Task: estimate the PBEsol result for ordered Cs₀.₅Rb₀.₅Na₀.₂₅Li₀.₇₅S [No. 42].
Answer: hole effective mass mh* harmonically averaged over directions 1.144 mₑ, Hill shear modulus 13.58 GPa, Young's modulus E in the Hill approximation 34.17 GPa, ν (Hill average) 0.258 and longitudinal sound speed in the polycrystalline material 3.526 km s⁻¹

Q: What does r2SCAN give for NaBiSn₂O₆ [No. 44]?
A: The formation enthalpy is -1.69 eV atom⁻¹.

Q: What does LDA give for ordered In₀.₄Ga₀.₄Al₀.₂P [No. 119] (remark: doubtful: it includes the strain energy of another functional's geometry)?
A: The formation enthalpy is -0.36 eV atom⁻¹.

Q: What does r2SCAN give for ordered In₀.₇₅Al₀.₂₅As₀.₅Sb₀.₅ [No. 156] (uniaxial strain ∥ [0001]: -2%)?
A: The mean lateral strain ε_lat is 0.475 %.

Q: What does HSE06 give for alpha-MoB₂?
A: The volume is 8.6 A^3/atom.
Experiment gives it a volume of 8.14 Å³/atom (diffraction).

Task: estimate the MS2 result for Ti₂RuAl [No. 71].
Answer: volume 15.2 A^3/atom

Q: What does PBEsol+SOC give for Ba₂FeAuN [No. 123]?
A: The calculated band gap Eg is 0.00 eV.

Q: What does r2SCAN+D3(BJ) give for GaS [No. 166] (-3% axial strain along [112̄0] at fixed cross-section)?
A: The mean NN distance is 2.307 Å, the shortest S nearest-neighbour distance is 2.307 Å and the largest S–ligand distance in the first coordination shell is 2.323 Å.